Computed values

Task: estimate the MS-B86bl result for Ba2HgP2 (space group #36) (remark: doubtful: it includes the strain energy of another functional's geometry).
Answer: energy of formation -0.90 eV/atom

Q: What does r²SCAN give for Cs2CrClBr5 (space group I4mm) (+1.2% biaxial strain in the (001) plane)?
A: The volume is 33.6 Å³/atom.

Task: estimate the SG4 result for Au3CuSn3 (space group R-3).
Answer: energy of formation -0.10 eV/atom

Task: estimate the PBEsol+DMFT result for PbVS3 (space group #36) (using the BaVS3 cell parameters).
Answer: largest lasting moment of a d shell in the paramagnet 0.781 μB, largest instantaneous moment of a d shell 1.839 μB and mass enhancement of the quasiparticles 2.052

Q: What does revTPSS give for Ba2HfGeO6 (space group P4/mmm)?
A: The onset of strong absorption (10 per μm) is 4.369 eV, the reflectance at 589 nm is 14.90 %, the refractive index at 589 nm is 2.257, the extinction coefficient at 589 nm is 0.000, the refractive index at 193 nm is 2.339 and the extinction coefficient at 193 nm is 1.273.

Task: estimate the evGW0@r²SCAN result for W3MoO12 (space group I4mm) (-1.2% uniaxial strain along [100]).
Answer: calculated band gap 1.25 eV

Q: What does MACE-MPA-0 (machine-learned potential) give for Fe3GaAl2 (space group #123)?
A: The energy of formation is -0.24 eV/atom.

Q: What does DFT-LDA give for NaCrS2 (space group #164)?
A: The calculated band gap is 0.58 eV.

Task: estimate the r²SCAN+D3(BJ) result for C4H9NO4Se (space group #7).
Answer: lattice constant a 7.123 Å, lattice constant b 4.849 Å, lattice constant c 12.03 Å, density 1.935 g/cm³, mean distance to the nearest neighbour 1.153 Å and β of the conventional cell 117.8 °

Task: estimate the vdW-DF-cx result for Ag2Pd2SbAs (space group #99) (using the Rh2Pd2SbAs cell parameters).
Answer: calculated band gap 0.00 eV

Task: estimate the GGA-PBEsol result for MnFe2Pb3 (space group #65).
Answer: volume 19.2 Å³/atom

Q: What does GGA-PBEsol give for Fe4CoGa2 (space group #166)?
A: The volume is 11.4 Å³/atom.

Q: What does MACE-MPA-0 (machine-learned potential) give for CaPtGe2 (space group R-3m)?
A: The energy of formation is -0.68 eV/atom.

Q: What does GGA-PBEsol give for Cu2TiN2 (space group P-3m1)?
A: The bulk modulus is 199 GPa.

Q: What does GGA-PBEsol give for Cd3MnS2Se2 (space group #166)?
A: The net moment is 0.61 μB/atom.

Task: estimate the MEAM (force field) result for CoNi3 (space group #139).
Answer: shear modulus (Hill average) 93.95 GPa, Young's modulus (Hill average) 242.9 GPa, elastic constant C11 272.9 GPa, elastic constant C12 156.9 GPa, elastic constant C13 156.3 GPa and elastic constant C33 272.6 GPa

Task: estimate the r²SCAN result for ThSnTe3 (space group #11).
Answer: transverse speed of sound in a polycrystal 1.791 km/s and elastic Debye temperature 180.8 K

Task: estimate the GLLB-SC result for Se2S (space group #4) (-3.6% biaxial strain parallel to (001)) (remark: doubtful).
Answer: mean electron mass 0.58 m_e

Q: What does r²SCAN+D3(BJ) give for La3InTe6 (space group R3m)?
A: The mean electron mass is 0.49 m_e.

Q: What does r²SCAN give for In3BN2As2 (space group Pmm2)?
A: The density of states within about 0.2 eV of the Fermi level is 0.393 states/eV per atom.

Q: What does GGA-PBEsol give for Mn2FeSi (space group #123)?
A: The lowest optical phonon at the zone centre (negative if imaginary) is 234.2 cm⁻¹.

Q: What does HSE06+D3(BJ) give for C10H4Br2N4S4 (space group #14) (P = 1 GPa)?
A: The calculated smallest direct gap is 1.967 eV and the hole mass (harmonic mean over directions) is 1.085 m_e.

Q: What does HSE give for PPbF7 (space group #2)?
A: The mean electron mass is 1.24 m_e.

Task: estimate the MS-B86bl result for Hf5IrGa2 (space group I4/mmm).
Answer: volume 18.4 Å³/atom

Q: What does GGA-PBEsol give for Ni3CoSn3 (space group #8)?
A: The volume is 15.7 Å³/atom.

Task: estimate the rVV10 result for C4H2N10O7 (space group Pc) (at 6 GPa).
Answer: volume 9.1 Å³/atom
Experiment gives C4H2N10O7 (Pc) at ambient pressure a volume of 10.80 Å³/atom (173 K, diffraction).

Task: estimate the GGA-PBEsol result for Sr4In2Zn6Sn3Ge5 (space group Fmm2).
Answer: volume 22.6 Å³/atom

Task: estimate the r²SCAN result for K2ZnSe2 (space group #72).
Answer: bulk modulus 24 GPa

Task: estimate the HISS result for Co2NiCuAl4 (space group #25).
Answer: density of states within about 0.2 eV of the Fermi level 0.146 states/eV per atom

Task: estimate the GGA-PBEsol result for NaClF6 (space group #148).
Answer: volume 13.0 Å³/atom

Task: estimate the r²SCAN result for W2Ru7Co (space group #156) (remark: doubtful).
Answer: volume 13.8 Å³/atom

Task: estimate the GGA-PBEsol result for FeCoSi (space group Pnma) (remark: doubtful: the run may have ended in a false, metastable or unconverged electronic or spin state).
Answer: density of states within about 0.4 eV of the Fermi level 1.130 states/eV per atom, spin polarisation near the Fermi level -28.68 % and largest spin moment on one atom 1.464 μB